Task: estimate the r²SCAN result for Mn2ZnC in P6_3/mmc, hexagonal.
Answer: calculated VBM–CBM gap 0.00 eV

Task: estimate the HSE result for LuGaO3 in P6_3cm, hexagonal.
Answer: calculated VBM–CBM gap 4.60 eV

Task: estimate the r2SCAN+U result for huntite-type NdFe3(BO3)4 (remark: 4f levels left out).
Answer: calculated VBM–CBM gap 2.65 eV

Experimentally, GdCrO3 (Pnma) has a band gap of 3.21 eV (powder, UV-Vis diffuse reflectance).
Q: What does r²SCAN give for GdCrO3 in Pnma, orthorhombic?
A: The calculated VBM–CBM gap is 2.49 eV.

Q: What does r²SCAN give for Fe7PtN2 in P4/mmm, tetragonal?
A: The calculated VBM–CBM gap is 0.00 eV.

Task: estimate the r²SCAN result for IrAs3O9 in C2/c, monoclinic.
Answer: calculated VBM–CBM gap 0.87 eV

Q: What does HSE give for SrTi(BO3)2 in R-3, rhombohedral?
A: The calculated VBM–CBM gap is 4.83 eV.

Task: estimate the HSE result for Ga2GeO5 in I4_1/amd, tetragonal.
Answer: calculated VBM–CBM gap 4.32 eV